PbIn2S4 (Pnma): theory against experiment

Volume. Calculations give 22.2 Å³/atom with r2SCAN+rVV10 and 22.59 Å³/atom with r²SCAN. In the lab it is 22.13 Å³/atom (diffraction).